DFT results

h-BN, uniaxial [11̄00] strain of +1.5%, laterally clamped / GFN1-xTB (tight binding) / energy relative to the unstrained cell 5.281 meV/atom / uniaxial stress, positive in tension 12.14 GPa
orthorhombic VGeSn in Fdd2 / DFT (r2SCAN) / magnetic moment 0.32 μB/atom
orthorhombic YFeCu in Imma, (001)-plane biaxial strain: +2%, cell clamped out of plane / CHGNet 0.3.0 (machine-learned potential) / energy relative to the unstrained cell 6.884 meV/atom / mean in-plane stress, positive in tension 3.217 GPa
orthorhombic RbHgCrF₆ in Imma / DFT (r2SCAN) / largest spin moment on one atom 2.850 μB
cubic PtPdSi in F4̄3m / PW91 / density of states within about 0.2 eV of the Fermi level 0.484 states/eV per atom / mean Fermi velocity 6.168 10⁵ m/s
tetragonal Cs₂CaCl₄ in I4/mmm / DFT-PBEsol / volume 34.5 Å³/atom
tetragonal Hf₃ZrO₈ in P4̄2m / DFT (LDA) / calculated band gap 4.26 eV
defect chalcopyrite HgGa₂S₄ in I4̄ / DFT (r2SCAN) / electron effective mass 0.21 m_e
AlB2-type HfB₂ in P6/mmm / PW91 / volume 10.0 Å³/atom [lab value: volume = 9.90 Å³/atom (diffraction)]
rock-salt ScAs in Fm-3m / DFT (r2SCAN) / density of states within about 0.2 eV of the Fermi level 0.107 states/eV per atom / shear modulus (Hill average) 61.09 GPa / Young's modulus (Hill average) 150.1 GPa / elastic constant C11 204.5 GPa / elastic constant C12 36.01 GPa / elastic constant C44 49.17 GPa
rhombohedral SbVC₂ in R3m / r²SCAN+rVV10 (remark: doubtful: the gap is so narrow that the bands may be inverted) / electron effective mass 0.73 m_e
tetragonal CoRh₄Al₅ in P4/m / DFT-PBEsol / lattice constant a 6.578 Å / lattice constant c 2.952 Å / density 7.870 g/cm³ / mean distance to the nearest neighbour 2.523 Å / shortest distance from Co to its first shell of neighbours 2.493 Å / longest distance from Co to its first shell of neighbours 2.493 Å